DFT results

At the GFN1-xTB (tight binding) level, Ga3Al2P5 [R3m] shows a cell volume per atom of 22.0 A^3/atom.

At the rev-vdW-DF2 level, AlBN2 [No. 51] shows a cell volume per atom of 11.7 A^3/atom.

At the DFT (PBE) level, a sheet of sodium hexachloroniobate shows an E_vac − E_CBM of 5.32 eV.

According to vdW-DF-cx, Mg4SeTe3 [No. 156] (biaxially strained by +1.5% in the (0001) plane, cell otherwise fixed) has a ΔE vs. the undeformed cell of 3.879 meV atom⁻¹ and an average in-plane stress (tensile positive) of 1.236 GPa.

According to MACE-MPA-0 (machine-learned potential), InAlO3 [No. 12] has a cell volume per atom of 11.2 A^3/atom.

At the DFT (PBE) level, In2GaAlN4 [No. 8] shows a hole conductivity effective mass (directional harmonic mean) of 0.227 m_0.

At the DFT (PBE) level, IrNiGeSi [No. 31] (with the lattice vectors of IrPtGeSi) shows a DOS within ~0.2 eV of EF of 0.233 states/eV per atom.

At the DFT (PBEsol) level, ZrPt3Si4 [No. 6] (+3% (001) biaxial strain) shows a DOS within ~0.2 eV of EF of 0.487 states/eV per atom, a ΔE vs. the undeformed cell of 9.615 meV atom⁻¹ and an average in-plane stress (tensile positive) of 2.607 GPa.

At the DFT (PBE) level, ScGa2AlN4 [No. 156] (remark: without LO-TO splitting) shows a highest Γ-point phonon frequency of 741 cm^-1.

Experimentally, La2O3 (C-form, Ia-3) has an optical gap of 5.6 eV (film, onset of strong absorption, UV absorption edge). At the r2SCAN meta-GGA level, cubic lanthana [No. 206] shows a calculated energy gap of 3.88 eV.

In the lab, Fe0.75Co0.25 (alloy, Im-3m) shows a saturation moment per atom of 2.45 μB (magnetization). At the DFT (PBE) level, CoFe3 [No. 123] shows a magnetic moment per atom of 2.35 Bohr magnetons per atom.

At the DFT-LDA level, PtIn4 [No. 229] shows a calculated energy gap of 0.00 eV.

According to DFT (PBEsol), HfTi3O8 [No. 65] (biaxially strained by +3% in the (100) plane, cell otherwise fixed) has a me* of 1.08 m_0.

According to DFT (PBEsol), HfTa4C5 [C2/m] (-1.6% uniaxial strain along [010]) has a DOS within ~0.2 eV of EF of 0.269 states/eV per atom, a ΔE vs. the undeformed cell of 4.802 meV atom⁻¹ and a uniaxial stress (tension positive) of -8.582 GPa.

At the DFT (PBE) level, gallium nitride (pressure: 2.5 GPa) shows a lowest optical phonon frequency at Γ (imaginary shown as negative) of 137.0 cm^-1.

According to DFT-LDA, AlWMoNi [F-43m] has a DOS within ~0.2 eV of EF of 0.849 states/eV per atom and an average Fermi velocity of 3.053 10⁵ m/s.

According to r2SCAN meta-GGA, TiMo7 [No. 12] (ε_[001] = -3%, uniaxial) has a length of lattice vector a of 5.493 Å, a unit cell dimension b of 9.022 Å, a unit-cell edge length c of 5.282 Å, a mass density of 9.636 g/cm3, a mean nearest-neighbour distance of 2.634 Å and a shortest Mo nearest-neighbour distance of 2.626 Å.

When YB2 (P6/mmm) is measured, the volume is 11.98 Å³/atom (diffraction). According to r2SCAN meta-GGA, AlB2-type yttrium diboride has a cell volume per atom of 12.1 A^3/atom.

At the DFT (PBEsol) level, HfVO4 [Pc] shows a cell volume per atom of 11.0 A^3/atom.

At the DFT (PBEsol) level, In4Ga3AlN8 [P3m1] shows a length of lattice vector a of 3.345 Å, a unit-cell edge length c of 21.93 Å, a mass density of 6.310 g/cm3 and a mean nearest-neighbour distance of 2.009 Å.

According to DFT (PBE), ScHgGe [F-43m] (remark: doubtful: the cell is unstable against strain in DFT) has a single-crystal elastic constant C11 of 44.88 GPa, a single-crystal elastic constant C12 of 71.42 GPa and a single-crystal elastic constant C44 of -2.69 GPa.

According to rev-vdW-DF2, Sc3InAl2N6 [No. 5] (ε_[001] = -2%, uniaxial) has a calculated energy gap of 1.16 eV.

According to DFT (PBE), TiW [No. 221] (ε_[111] = +1.2%, uniaxial) has a lowest optical phonon frequency at Γ (imaginary shown as negative) of 234.9 cm^-1.

According to SCAN, Na2CuF4 [No. 14] (+3% [010] uniaxial strain, lateral dimensions fixed) has a maximum local spin moment of 0.775 μ_B.

At the HSE06@PBE level, WMoO6 [No. 4] shows a calculated energy gap of 2.86 eV.

According to DFT (PBE), quartz (silica) [No. 154] (remark: doubtful: it includes the strain energy of another functional's geometry) has a total-energy difference E − E_C2221 of 8.02 meV atom⁻¹.

According to DFT (PBE), Co3Pt2Ni3 [No. 6] has a magnetic moment per atom of 0.98 Bohr magnetons per atom.

According to DFT (PBE), In2GaAl3N6 [P31m] (-1.2% uniaxial strain along [0001]) has a me* of 0.18 m_0.

At the DFT (PBE) level, WCoAs [P4/nmm] (on the lattice of MnCoAs) shows a magnetic moment per atom of 0.08 Bohr magnetons per atom.

According to r2SCAN meta-GGA, TaCuAl [No. 38] (pressure: 6 GPa) has a cell volume per atom of 13.9 A^3/atom.

According to DFT (PBEsol), SrZn2P2 [No. 164] (+4.5% shear, axes [11-20] and [0001]) has a lowest optical phonon frequency at Γ (imaginary shown as negative) of 82.10 cm^-1.

According to BLYP, Mn3Co3S8 [No. 166] has a magnetic moment per atom of 0.43 Bohr magnetons per atom.